Calculated properties

Q: What does PBEsol+D3(BJ) give for MgHg4S4Se (R3m) (biaxially strained by +1.6% in the (0001) plane)?
A: The volume is 25.4 Å3/atom.

Q: What does DFT-PBEsol give for Ag2HgSiS2Se2 (Fmm2)?
A: The volume is 23.4 Å3/atom.

Q: What does PET-OMat-S (machine-learned potential) give for HfCuPd3Zn (R3m)?
A: The volume is 15.9 Å3/atom.

Q: What does PET-MAD-S 1.6 (machine-learned potential) give for Ti3AlC (Pm-3m)?
A: The volume is 14.5 Å3/atom.

Task: estimate the DFT-r2SCAN result for BaPdSiGe2 (I4mm) (biaxially strained by +3% in the (100) plane).
Answer: volume 21.7 Å3/atom

Task: estimate the DFT-PBEsol result for PbSnSe2 (P4/mmm) (+1.6% biaxial strain in the (001) plane).
Answer: volume 28.2 Å3/atom

Task: estimate the DFT-PBEsol result for ScPtPd2 (P4/mmm) (at p = 10 GPa).
Answer: volume 14.6 Å3/atom

Task: estimate the DFT-PBEsol result for ZnGa2Se4 (P-42m).
Answer: volume 23.4 Å3/atom

Task: estimate the DFT-PBEsol result for ZrV4W (F-43m).
Answer: volume 14.8 Å3/atom

Task: estimate the SG4 result for Rb2AuCl (R-3m).
Answer: volume 39.0 Å3/atom

Task: estimate the DFT-PBEsol result for TiPtSi (F-43m) (at p = 12 GPa).
Answer: volume 15.6 Å3/atom

Task: estimate the DFT-HSE06 result for BaSrMgTeO6 (Cm) (remark: doubtful).
Answer: volume 12.9 Å3/atom

Q: What does DFT-r2SCAN give for PtAl (Pnma) (remark: doubtful: it relaxed to a cell whose proportions differ from the given one's by over 8%)?
A: The volume is 15.6 Å3/atom.

Q: What does DFT-r2SCAN give for ZrFe5 (F-43m) (at 5 GPa)?
A: The volume is 13.2 Å3/atom.

Task: estimate the SevenNet-0+D3(BJ) (machine-learned potential) result for In4SeS3 (Pm).
Answer: volume 27.2 Å3/atom

Q: What does DFT (LDA) give for Cs2TeCl4I2 (I4/mmm) (at 4.5 GPa)?
A: The volume is 28.8 Å3/atom.

As measured, LiI (Fm-3m) has a volume of 27.00 Å³/atom (diffraction).
Task: estimate the DFT-HSE06 result for wurtzite LiI.
Answer: volume 32.8 Å3/atom

Task: estimate the DFT-r2SCAN result for BaScAgTe3 (Cmcm).
Answer: volume 31.0 Å3/atom

Task: estimate the rigid-ion Morse (force field) result for MgZnO2 (I41/amd) (-2.25% biaxial strain in the (001) plane).
Answer: volume 9.0 Å3/atom

Q: What does DFT-r2SCAN give for Ba2ZnH6 (P-3m1) (biaxially strained by -1.2% in the (0001) plane)?
A: The volume is 13.1 Å3/atom.

Task: estimate the DFT-r2SCAN result for Cs4Sn3PbSb4 (P3m1).
Answer: volume 42.1 Å3/atom

Task: estimate the SG4 result for AuCu3Hg4 (P4/mmm).
Answer: volume 16.7 Å3/atom

Q: What does SevenNet-l3i5 (machine-learned potential) give for Sr2LaNbO6 (R-3)?
A: The volume is 15.7 Å3/atom.

Task: estimate the Stillinger-Weber (force field) result for HgCdSe2 (R3m).
Answer: volume 27.9 Å3/atom